Calculated properties

monoclinic Cr<sub>5</sub>TaN<sub>6</sub> [No. 12] by GGA-PBE -> formation energy per atom -0.62 eV/atom
delta-WN [No. 187] by SevenNet-0 (machine-learned potential) -> minimum optical phonon frequency ω<sub>min</sub> at the Γ point (imaginary modes negative) 303.3 cm⁻¹
hexagonal VAlGeN [No. 187], at 1.5 GPa by DFT-LDA -> V/N 13.5 A^3/atom
monoclinic NaKH<sub>4</sub>N<sub>2</sub> [No. 6] by DFT-LDA -> CBM effective mass 0.40 m₀
orthorhombic NiFeB [No. 69] by LDA (VWN) -> net spin moment 0.44 μ_B/atom
rhombohedral B<sub>6</sub>N<sub>5</sub>P [No. 155] by DFT-LDA -> directional harmonic mean hole mass ⟨1/m<sub>h</sub>*⟩⁻¹ 0.452 m₀
hexagonal BiPd [No. 194] by PET-OMat-S (machine-learned potential) -> V/N 23.3 A^3/atom; vs experiment: volume 22.04 Å³/atom (diffraction)
tetragonal GaMnCu<sub>2</sub>Se<sub>4</sub> [No. 82], -0.8% biaxial strain in the (001) plane by GGA-PBE -> a-axis length 5.586 angstrom, unit-cell edge length c 11.49 angstrom, volumetric mass density 5.257 g cm⁻³, mean NN distance 2.431 angstrom, shortest center-to-vertex distance in the Cu coordination polyhedron 2.419 angstrom, maximum first-shell Cu–neighbour separation r<sub>max</sub> 2.421 angstrom
orthorhombic Zr<sub>2</sub>FeLiO<sub>6</sub> [No. 25], at 8 GPa by PET-OMat-S (machine-learned potential) -> V/N 12.0 A^3/atom
trigonal AuLiB<sub>2</sub>C<sub>2</sub> [No. 164] by SevenNet-l3i5 (machine-learned potential) (remark: without LO-TO splitting) -> highest optical phonon frequency at Γ 1091 cm⁻¹
monoclinic TiSi<sub>2</sub>O<sub>6</sub> [No. 5], -2% biaxial strain in the (001) plane by HSE -> calculated energy gap 6.03 eV
tetragonal NiCo<sub>4</sub>Si<sub>10</sub> [No. 87] by GGA-PBE -> density of states N(E) averaged over approximately E<sub>F</sub> ± 0.4 eV 0.284 states/eV per atom
trigonal Sr<sub>2</sub>BaO<sub>3</sub> [No. 164] by SevenNet-l3i5 (machine-learned potential) -> minimum optical phonon frequency ω<sub>min</sub> at the Γ point (imaginary modes negative) 65.19 cm⁻¹
GaAlNAs [P3m1] by DFT-LDA (remark: doubtful: differences from other cells or methods may come from unequal k-meshes, smearings or other settings; without LO-TO splitting) -> highest optical phonon frequency at Γ 545 cm⁻¹
chalcopyrite GaCuS<sub>2</sub> [No. 122], +2.4% biaxial strain in the (100) plane by HSE -> calculated direct band gap 2.059 eV; vs experiment: unstrained GaCuS2 (chalcopyrite, I-42d): band gap 2.43 eV (direct)
WSSe, sheet, +1% biaxial strain in its plane by HSE (remark: doubtful) -> conduction band minimum below the vacuum level 4.02 eV
monoclinic TaTiSi<sub>4</sub> [No. 12], -0.5% biaxial strain in the (001) plane by GGA-PBE -> density of states N(E) averaged over approximately E<sub>F</sub> ± 0.4 eV 0.403 states/eV per atom
VSnS4, sheet, -1% biaxial strain in its plane by PET-OMat-S (machine-learned potential) -> strain energy E<sub>s</sub> 1.975 meV atom⁻¹, average in-plane stress σ<sub>2D</sub> (+ tensile, − compressive) -0.890 N/m
orthorhombic Pt<sub>3</sub>Ge<sub>2</sub> [No. 63] by GGA-PBEsol -> density of states N(E) averaged over approximately E<sub>F</sub> ± 0.2 eV 0.399 states/eV per atom
tetragonal Zr<sub>2</sub>LaKO<sub>6</sub> [No. 121] by PBE0@PBE -> calculated direct band gap 6.441 eV
trigonal Al<sub>2</sub>PAs [No. 156] by GFN1-xTB (tight binding) (remark: without LO-TO splitting) -> highest optical phonon frequency at Γ 418 cm⁻¹
orthorhombic GeSi<sub>3</sub> [No. 31], +1.5% biaxial strain in the (001) plane, other dimensions held by MACE-MPA-0 (machine-learned potential) (remark: without LO-TO splitting) -> highest optical phonon frequency at Γ 385 cm⁻¹; vs experiment: Si0.75Ge0.25 (diamond-type random alloy, Fd-3m): highest zone-centre phonon 502 cm⁻¹ (film, 300 K, Raman scattering)
tetragonal Ti<sub>2</sub>RhRu [No. 123], on the lattice of RuRhAl2 by GGA-PBE -> density of states N(E) averaged over approximately E<sub>F</sub> ± 0.2 eV 0.752 states/eV per atom, average electron speed at the Fermi level 4.055 10⁵ m/s
SnGe4SeTe4 [Cm], +2% biaxial strain in the (010) plane, other dimensions held by r²SCAN -> calculated energy gap 0.55 eV